DFT results

At the r2SCAN0 level, Ba3Ho2P4S16 [Pbcn] (on the r2SCAN structure) (remark: 4f levels left out) shows a calculated band gap of 4.34 eV.
According to GGA-PBE, KAg2PS4 [#121] has an energy of formation of -0.49 eV/atom.
At the PBE+D3 level, CsCl-type ScPd shows an energy of formation of -0.91 eV/atom. In the lab, ScPd (Pm-3m) shows a formation enthalpy of -179 kJ/mol.
At the mBJ level, Pb4Ga4GeS12 [#114] (at the r2SCAN geometry) shows a calculated band gap of 3.03 eV. In the lab, it shows a band gap of 2.28 eV (optical absorption edge).
According to BEEF-vdW, Zn2MoO4(SeO3) [#4] has a lattice constant a of 5.204 Å, a lattice constant b of 8.874 Å, a lattice constant c of 7.446 Å and a cell angle β of 97.60 degrees.
According to vdW-DF2, grossite (monocalcium dialuminate) has an energy of formation of -3.48 eV/atom. Experiment gives it a formation enthalpy of -950.7 kcal/mol, or -3.436 eV/atom (298 K).
At the revPBE+D3 level, Fe3Al2Si4 [#63] shows an energy of formation of -0.58 eV/atom.
According to PBE+D3, cobalt monophosphide [#62] has an isotropic shear modulus of 121 GPa, an isotropic Young's modulus of 307 GPa, an isotropic Poisson's ratio of 0.264, an elastic constant C11 of 386 GPa, an elastic constant C12 of 154 GPa and an elastic constant C13 of 128 GPa.
According to LDA, Ni2MnGa [Fm-3m] has a lattice constant a of 5.639 Å. Experiment gives it a = 5.82 Å (L2_1 Heusler, approximate, above martensitic transformation temperature, neutron diffraction).
At the RPBE level, Ba2B6O9(OH)4 [P21] shows an energy of formation of -2.12 eV/atom.
According to PBE+D3, BaCuB2O5 [C2] has a calculated band gap of 0.84 eV.
According to MS2, AlB2-type VB2 [P6/mmm] has a lattice constant a of 2.973 Å and a lattice constant c of 3.029 Å. When it is measured, a = 3.006, c = 3.056 Å.
According to r2SCAN+D3, diamond (carbon) has a lattice constant a of 3.553 Å. In the lab, it shows a = 3.57 Å (cubic, 298 K).
According to r2SCAN with independent particles and HSE06's gap, where absorption reaches 1 per μm, Ag3PO4 [P-43n] (on the r2SCAN structure) (remark: by direct transitions alone, 1.23 eV above the indirect gap) has a calculated optical gap of 3.00 eV.
According to r2SCAN+D3, celestite (strontium sulphate) has a lattice constant a of 8.325 Å, a lattice constant b of 5.318 Å and a lattice constant c of 6.851 Å. When it is measured, a = 8.371, b = 5.355, c = 6.87 Å (diffraction, on the paper's own axes).
According to HSE06, dipotassium chromate [#62] has an electronic permittivity of 2.54.
At the vdW-DF-cx level, HgCl [I4/mmm] shows a calculated band gap of 2.32 eV. Experiment gives HgCl (I4/mmm) a band gap of 3.5 eV.
At the r2SCAN+rVV10 level, half-Heusler MnIrSn shows a spin moment of Mn of 3.88 μB.
At the r2SCAN0 level, lithium fluoride [#225] (remark: of the electrons alone, at long wavelengths) shows a refractive index of 1.39 and a birefringence of 0.000. Measurements on it find a refractive index of 1.392 (single crystal, average index).
According to BEEF-vdW, La5Si3 [#140] has a lattice constant a of 8.018 Å and a lattice constant c of 13.930 Å. As measured, La5Si3 (I4/mcm) has a = 7.95, c = 14.04 Å (Cr5B3 type).
According to revTPSS, SrGeO3 [Pm-3m] has an isotropic shear modulus of 131 GPa, an isotropic Young's modulus of 316 GPa, an isotropic Poisson's ratio of 0.208, an elastic constant C11 of 324 GPa, an elastic constant C12 of 109 GPa and an elastic constant C13 of 109 GPa.
According to HSE06, corrected for spin-orbit coupling, rutile plumbic oxide has a calculated band gap of 0.29 eV. In the lab, PbO2 (P42/mnm) shows an optical gap of 1.7 eV (β).
According to RPA, strontium dioxide [#139] (at the r2SCAN geometry) has an energy of formation of -2.17 eV/atom. In the lab, it shows a formation enthalpy of -2.216 eV/atom (298 K).
According to MACE-MPA-0 (a learned potential that was trained on PBE), at its own relaxed structure and not DFT's, Sc5Sn3 [#193] has an energy of formation of -0.69 eV/atom.